First-principles data

cubic Laves phase HoIr2 by SCAN -> cell volume per atom 17.2 A^3/atom [observed: volume = 17.51 Å³/atom (diffraction)]
orpiment (As2S3) (P21/c, #14) by DFT (r2SCAN) -> E_form -0.17 eV per atom [observed: formation enthalpy = -92 kJ/mol (with the value derived for the crystal, at 298 K, by fluorine combustion calorimetry)]
calcite-type GaBO3, geometry optimized with r2SCAN by hybrid DFT (HSE06) -> calculated direct band gap 6.26 eV
NdTe2 (P4/nmm, #129) by HSE06+D3 -> cell parameter a 4.399 Å, lattice constant c 8.949 Å [observed: a = 4.377, c = 9.06 Å (Cu2Sb type)]
c-Zr3N4 (I-43d) by DFT (PBEsol) -> E_form -1.68 eV per atom
benitoite-type BaTiSi3O9 by DFT (r2SCAN) -> elastic constant C33 223 GPa, elastic constant C44 59.3 GPa, elastic constant C66 63.6 GPa
hexagonal close-packed Ti by OFR2 -> elastic constant C33 208 GPa, elastic constant C44 52.9 GPa, elastic constant C66 55.4 GPa [observed: C33 = 180.7 GPa (α, hexagonal close-packed, single crystal, 298 K, adiabatic), C44 = 46.7 GPa (hcp, single crystal, 298 K), C66 = 35.2 GPa (hexagonal, single crystal, 298 K)]
rutile SnO2 by MS2 -> elastic constant C33 395 GPa, elastic constant C44 89.1 GPa, elastic constant C66 192 GPa [observed: C33 = 449.6 GPa (single crystal), C44 = 103 GPa (single crystal, ultrasonic pulse superposition), C66 = 207 GPa (single crystal, ultrasonic pulse superposition)]
TlTaS3 (Pnma, #62) by LAK -> cell volume per atom 25.2 A^3/atom [observed: volume = 22.97 Å³/atom (diffraction)]
Ag3VO4 (C2/c, #15) by r2SCAN+rVV10 -> cell parameter a 9.834 Å, b lattice parameter 4.973 Å, lattice constant c 10.180 Å, beta 115.15 ° [observed: a = 10.176, b = 4.978, c = 10.214 Å (single crystal, 100 K, single-crystal X-ray diffraction, on the paper's own axes)]
orthorhombic SiP by revPBE+D3 -> E_form -0.13 eV per atom [observed: formation enthalpy = -62 kJ/mol (298 K, relative to white phosphorus)]
rock-salt SnTe (Fm-3m) by B3LYP -> calculated direct band gap 0.98 eV [observed: band gap = 0.3 eV (NaCl type)]
orthorhombic Al2W3O12 by r2SCAN, corrected for spin-orbit coupling -> calculated energy band gap 4.98 eV
tetragonal Fe2B (I4/mcm, #140) by PET-OMATPES (a learned potential that was trained on r2SCAN), at its own relaxed structure and not DFT's -> E_form -0.24 eV per atom [observed: formation enthalpy = -66.9 kJ/mol, or -0.231 eV per atom (at 298 K)]
MgCu2-type YFe2 by revPBE+D3 -> E_form -0.10 eV per atom
AlSb (F-43m) by PBE0 -> ε(0) 11.0 [observed: static permittivity = 12.04]